When LuRu (Pm-3m) is calculated with r²SCAN, the calculated energy gap Eg of the hydrogen-filled host is 0.00 eV.
When ZrTiF6 (Fm-3m) is calculated with HSE06, the formation energy is -3.7 eV atom⁻¹.
When SnBr2 (Fm-3m) is calculated with HSE06, the calculated band gap is 2.9 eV. Measurements on SnBr2 (Pnma) find a band gap of 3.4 eV (powder, 300 K, diffuse reflectance).
We ran r²SCAN on YRh2Ge2 (I4/mmm) and found that its magnetization M is 0.0 μ_B/atom.
We ran r²SCAN+rVV10 on ZnAs2 (I4_122) and found that its cell volume per atom is 21 Å3/atom. As measured, ZnAs2 (P21/c) has a volume of 23.29 Å³/atom (diffraction).
When YTaO4 (Cmc21) (no spin) is calculated with r²SCAN, the cell volume per atom is 13 Å3/atom. When YTaO4 (P2/c) is measured, the volume is 12.21 Å³/atom (diffraction).
When ZrPSe (P4/nmm) is calculated with r²SCAN, the calculated band gap is 0.0 eV.
We ran r²SCAN on BaMnPF (P4/nmm) and found that its maximum atomic magnetic moment μ_max is 3.85 μ_B, its magnetic polarization J is 0.00 T and its FM stabilisation energy against the most favourable competing order is -499 meV per magnetic atom.
When Tm6O7Se2 (P-3m1) is calculated with r²SCAN, the formation energy is -3.6 eV atom⁻¹.
We ran r²SCAN on cementite (Fe3C) (Pnma) and found that its maximum atomic magnetic moment μ_max is 2.45 μ_B, its magnetic polarization J is 2.12 T, its magnitude of the spin polarisation P at the Fermi energy is 46 % and its FM stabilisation energy against the most favourable competing order is 130 meV per magnetic atom. Experiment gives it a saturation magnetisation of 1.495 T.
When natalyite (NaVSi2O6) is calculated with r²SCAN+U, the energy of antiparallel relative to parallel spins with identical cell and atomic positions is -9.6 meV per magnetic atom, the change in ferromagnetic stabilization energy per 1% increase in volume is 2.19 meV per magnetic atom, the moment magnitude with parallel spin alignment relative to that with antiparallel alignment is 1.01, the volume expansion with ferromagnetically aligned spins relative to antiferromagnetically aligned spins is 0.26 %, the absolute change in the FM–AFM energy difference for a 1% volume increase is 2.19 meV per magnetic atom and the magnitude of the critical volume strain for the energy crossover of the two magnetic orderings is 3.2 %.
When Rb2O2 (P6_2) is calculated with r²SCAN, the ρ_calc is 2.90 g/cm³, the E_hull (compound itself excluded from the hull) is 43 meV atom⁻¹ and the cohesive energy per atom is 2.88 eV atom⁻¹. In the lab, Rb2O2 (orthorhombic, Immm) shows a density of 3.8 g/cm³ (298 K).